crystal, space group, theory, V/N [Å³ per atom], measured
Rh3Se8, "R-3, no. 148", DFT-r2SCAN, 19.8, volume 19.54 Å³/atom (diffraction)
UNiOs2, Fm-3m, DFT-r2SCAN, 15.9, -